## Cu₂Ni₂Ru (C2/m, monoclinic)
DFT-PBE results
theoretical band gap: 0.00 eV

## ZnMg₂O₃ (P3̄m1, trigonal), (0001) biaxial strain, ε∥ = +1.5%, ε⊥ = 0
GW (G₀W₀@PBE) results
theoretical band gap: 4.79 eV

## BiSbSeTe₂ (R3m, rhombohedral)
GW (G₀W₀@PBEsol) results
remark: doubtful: the gap is so narrow that the bands may be crossed or inverted
theoretical band gap: 0.08 eV

## TlRbF₄ (P4/mbm, tetragonal)
PBE0 results
theoretical band gap: 4.56 eV

## h-boron nitride, -3% (0001) biaxial strain
HSE06@PBE results
theoretical band gap: 5.09 eV
experimental value: unstrained BN (hexagonal, P63/mmc): band gap = 6.4 eV (approximate)

## LaKO₂ (R3̄m, rhombohedral), +3.6% (101̄0) biaxial strain
DFT-PBEsol results
theoretical band gap: 3.60 eV

## ordered In₀.₅Al₀.₅N (P3m1, trigonal), +1% (0001) biaxial strain
GW (G₀W₀@PBE) results
theoretical band gap: 1.73 eV
experimental value: In0.5Al0.5N (alloy, wurtzite, P63mc): optical gap = 2.56 eV (film, sputtered on sapphire, degenerate n-type 10^20-10^21 cm-3, Burstein-Moss shifted)

## Zn₃Be₃S₄Se₂ (Cm, monoclinic)
HSE06@PBE results
theoretical band gap: 3.95 eV

## 211 MAX phase vanadium aluminum carbide, +2.4% axial strain in the [112̄0] direction
rVV10 results
theoretical band gap: 0.00 eV
experimental value: unstrained V2AlC (MAX phase, P63/mmc): band gap = 0 eV (a metal, no gap)

## AlScBi₂O₆ (P4/mmm, tetragonal)
DFT-PBE results
theoretical band gap: 0.81 eV

## cubic perovskite strontium hafnate
GW (G₀W₀@PBE) results
theoretical band gap: 5.60 eV
experimental value: band gap = 6.1 eV (cubic perovskite)

## CdPdSi (Fmmm, orthorhombic)
AM05 results
theoretical band gap: 0.00 eV

## MgPb₂SSe₂ (Immm, orthorhombic), (010) biaxial strain, ε∥ = +3%, ε⊥ = 0
DFT-r2SCAN results
theoretical band gap: 1.03 eV

## zinc-blende GaN (F-43m), +2.4% biaxial strain in the (001) plane, other dimensions held
HSE06@PBE results
theoretical band gap: 2.57 eV
experimental value: unstrained GaN (zincblende, F-43m): band gap = 3.3 eV (0 K)

## zinc-blende boron antimonide
B3LYP results
theoretical band gap: 1.94 eV

## CdPbSSe (Pmm2)
r2SCANh results
theoretical band gap: 1.59 eV

## Al₂GaSb₃ (P3m1, trigonal)
HSE06@PBE results
theoretical band gap: 1.13 eV

## copper(I) sulfide (Cu₂S) (P4₃2₁2, tetragonal)
DFT-HSE06 results
theoretical band gap: 1.74 eV
experimental value: Cu2S (chalcocite, P21/c): band gap = 1.2 eV (direct)

## ordered Mg₀.₂₅Zn₀.₇₅O (P3m1, trigonal), -1.2% (112̄0) biaxial strain
PBE0@PBE results
theoretical band gap: 3.75 eV
experimental value: Mg0.25Zn0.75O (alloy, P63mc): band gap = 3.83 eV (film, optical absorption)

## rock-salt LiCl (Fm-3m)
PBE+D4 results
theoretical band gap: 6.46 eV
experimental value: band gap = 9.5 eV (approximate, exciton absorption not clearly separated, optical absorption)

## ordered In₀.₇₅Ga₀.₂₅As (R3m, rhombohedral), same cell size and shape as In₃GaP₄
HSE06+D3(BJ)-ATM results
theoretical band gap: 0.89 eV
experimental value: unstrained In0.75Ga0.25As (alloy, F-43m): band gap = 0.57 eV (13 K, photoluminescence)

## Sn2SSe3 (P-3m1)
DFT-HSE06 results
theoretical band gap: 0.00 eV

## SnInAgCu (P3m1, trigonal)
DFT (LDA) results
theoretical band gap: 0.00 eV

## AgHZnP₂O₇ (P1̄, triclinic), same cell size and shape as NaHZnP₂O₇
HSE06@PBE results
theoretical band gap: 4.49 eV

## Na3LiS4 (P-6m2)
HSE06@PBE results
theoretical band gap: 2.22 eV

## NbHfSr₂O₆ (P4/mmm, tetragonal)
DFT-PBEsol results
theoretical band gap: 0.00 eV

## ZrTa2N3 (C2/m), at 2.5 GPa
DFT-PBE results
theoretical band gap: 0.00 eV

## ordered Si₀.₅Ge₀.₅ (Ama2, orthorhombic), -1% axial strain in the [010] direction
DFT-PBEsol results
theoretical band gap: 0.24 eV
experimental value: Si0.5Ge0.5 (alloy, amorphous): optical gap = 1.43 eV (film, hydrogenated a-Si,Ge:H, about 50 at.% Ge, magnetron sputtered, Tauc plot)

## InSbSTe₂ (R3m, rhombohedral), same cell size and shape as BiSbSTe₂
HSEsol results
theoretical band gap: 0.00 eV

## tin dioxide (SnO₂) (P4₂/nmc, tetragonal)
r2SCAN0 results
theoretical band gap: 3.62 eV
experimental value: SnO2 (rutile, P42/mnm): band gap = 3.7 eV

## Cu2ScAlO4 (P-3m1), on the lattice of Cu2GaAlO4
GW (G₀W₀@PBEsol) results
theoretical band gap: 3.09 eV

## W₆Nb (C2/m, monoclinic), +3% (001) biaxial strain
DFT-PBE results
theoretical band gap: 0.00 eV